Calculated properties

r²SCAN+rVV10 predicts that AlB2-type tantalum diboride in P6/mmm, no. 191 has a B0 of 321 GPa. When it is measured, the bulk modulus is 336.3 GPa (AlB2-type hexagonal, powder, equation of state from high-pressure X-ray diffraction).